At the r2SCAN+D3(BJ) level, wurtzite TeZn (space group #186) shows a cell volume per atom of 27.7 Å³/atom. Measurements on it find a volume of 27.59 Å³/atom (diffraction).
At the HISS level, hexagonal TaTi5 (space group #189) (remark: doubtful: the cell is unstable against strain in DFT) shows a bulk modulus B of 147 GPa.
According to r²SCAN, GaAlPAs (space group R3m) (-2% uniaxial strain along [0001]) has a length of lattice vector a of 3.951 Å, a lattice constant c of 18.89 Å, a mass per unit volume of 3.951 g cm⁻³, an average nearest-neighbor distance of 2.374 Å, a smallest first-neighbour distance of arsenic of 2.419 Å and a maximum first-shell bond length around arsenic of 2.427 Å.
At the PBEsol level, monoclinic NbO4Sc (space group #12) shows a conduction-band effective mass of 0.99 m_e.
At the TM level, tetragonal NNb2Ti (space group #129) shows an enthalpy of formation of -0.82 eV/atom.
According to HSE06, triclinic Cs3KLi4O4 (space group #1) has a calculated energy gap of 2.81 eV.
At the PET-MAD-S 1.6 (machine-learned potential) level, Cs2CaI4 (space group I4/mmm) (+1.6% biaxial strain in the (001) plane, other dimensions held) shows an energy difference ΔE with respect to the unstrained lattice of 2.352 meV atom⁻¹ and an average in-plane normal stress (+ tensile, − compressive) of 0.434 GPa.
According to HSE06, CdZn4Se5 (space group R3m) (remark: without LO-TO splitting) has a top zone-centre optical mode of 240 cm-1.
According to WC, tetragonal GeSi3 (space group #115) (+0.75% equibiaxial strain in (001)) has a cell volume per atom of 20.9 Å³/atom.
According to r²SCAN, Y2VCu3 (space group R-3m) (on the lattice of Y2VIr3) has an average DOS within approximately ±0.2 eV of the Fermi level of 0.734 states/eV per atom, a spin polarization P close to the Fermi level of 0.52 % and a largest atomic spin magnetic moment of 2.525 Bohr magnetons.
At the MACE-MPA-0 (machine-learned potential) level, Ca4SnTe5 (space group I4/mmm) shows a cell volume per atom of 32.9 Å³/atom.
At the vdW-DF2 level, β-MoNi4 shows a cell volume per atom of 12.6 Å³/atom. Measurements on it find a volume of 11.66 Å³/atom (diffraction).